Within DFT (LDA), ZrWO5 [I4mm] is found to have a heat of formation of -2.83 eV/atom.
cinnabar-type HgSe [P3121] was studied in PET-OMAD-S (machine-learned potential), where its cell volume per atom equals 25.3 Å³/atom. In the lab, HgSe (F-43m) shows a volume of 28.07 Å³/atom (diffraction).
Within optB88-vdW, In2AlN3 [Immm] (on the lattice of Sc2AlN3) (remark: doubtful) is found to have an effective mass of electrons of 0.30 mₑ.
Within DFT (LDA), ScAlO3 [R32] (on the lattice of InAlO3) (remark: doubtful) is found to have an effective mass of electrons of 1.11 mₑ.
Mo2SSe2Te [P21/m] (+1.2% biaxial strain in the (001) plane) was studied in vdW-DF-cx, where its directional harmonic mean hole mass ⟨1/mh*⟩⁻¹ equals 1.012 mₑ.
Ru2Ni [C2/m] (-0.5% biaxial strain in the (001) plane) was studied in DFT (PBEsol), where its cell volume per atom equals 12.4 Å³/atom.
Within DFT (PBEsol), GeSi4C5 [P3m1] (+1% biaxial strain in the (0001) plane) is found to have an εzz (z normal to the (0001) plane) of -0.210 %.
Al2SeS [P-6m2] (-2.25% biaxial strain in the (0001) plane, other dimensions held) was studied in DFT (LDA), where its calculated band gap equals 1.16 eV.
WMo7N8 [Cm] (at 6 GPa) was studied in DFT (r2SCAN), where its density of electronic states g(E) within roughly 0.4 eV on either side of the Fermi level equals 0.375 states/eV per atom.
Within MS2, GePbC2 [R3m] is found to have a density of electronic states g(E) within roughly 0.2 eV on either side of the Fermi level of 0.296 states/eV per atom and a Fermi-surface average of vF of 6.848 10⁵ m/s.
Within DFT (PBE), Si2GeO6 [C222] (-0.8% uniaxial strain along [100]) is found to have a cell volume per atom of 14.9 Å³/atom.
Within PET-OMat-S (machine-learned potential), hexagonal delafossite ScCuO2 (+1.6% biaxial strain in the (0001) plane) is found to have a cell volume per atom of 13.4 Å³/atom. In experiments on unstrained ScCuO2 (P63/mmc), the volume is 12.79 Å³/atom (250 K, diffraction).
LuScSi2O7 [C2] (-1.6% biaxial strain in the (010) plane) was studied in DFT (PBE), where its calculated band gap equals 4.61 eV.
Within HSE06@PBE, a sheet of Hf2Zr3S10 (-2.4% biaxial strain in its plane) is found to have a conduction band minimum below the vacuum level of 4.93 eV.
MnFePt6 [P4/mmm] was studied in PW91, where its net magnetic moment μ equals 1.11 μB per atom.
Within DFT (r2SCAN), α-Li3N (-0.5% uniaxial strain along [0001]) is found to have a calculated band gap of 1.43 eV. When unstrained Li3N (P6/mmm) is measured, the band gap is 2.2 eV (300 K).
Within DFT (PBE), Pb2NbSnO6 [P4/mmm] is found to have a density of 8.485 g/cc, an average distance from each atom to its closest neighbor of 2.206 Å, an a-axis length of 4.132 Å, a length of lattice vector c of 8.276 Å and a mean distance d_avg of the 6 nearest atoms from the Nb site of 2.037 Å.
Within PET-MAD-S 1.6 (machine-learned potential), MgHg2PAs [P3m1] (remark: without LO-TO splitting) is found to have a highest Γ-point phonon frequency of 173 1/cm.
rock-salt LaAs (-0.5% uniaxial strain along [111]) was studied in PET-OMAD-S (machine-learned potential), where its strain energy equals 0.074 meV/atom and its uniaxial normal stress (compression negative) equals -0.109 GPa.
Within PBE+U, ScLaBiFeO6 [R3] (+1.5% uniaxial strain along [0001]) (remark: not the ground state) is found to have a largest local spin magnetic moment μ_spin of 4.343 Bohr magnetons.
In2GaSb3 [P3m1] was studied in PET-OMat-S (machine-learned potential), where its bulk elastic modulus equals 37 GPa.
Pb3S2Se [I4/mmm] (+1.6% biaxial strain in the (001) plane) was studied in SevenNet-l3i5 (machine-learned potential), where its cell volume per atom equals 28.8 Å³/atom.
CuCNO [R3m] was studied in DFT (PBEsol) (remark: without LO-TO splitting), where its highest Γ-point phonon frequency equals 2363 1/cm.
bct Sn [I4/mmm] was studied in DFT (PBEsol), where its density equals 7.532 g/cc, its average distance from each atom to its closest neighbor equals 3.253 Å, its a-axis length equals 3.917 Å, its length of lattice vector c equals 3.412 Å and its mean distance d_avg of the 14 nearest atoms from the Sn site equals 3.465 Å. When it is measured, a = 3.182, c = 5.831 Å (diffraction). When Sn (phase not stated) is measured, the density is 7.3 g/cm³ (293 K, higher of two allotrope values).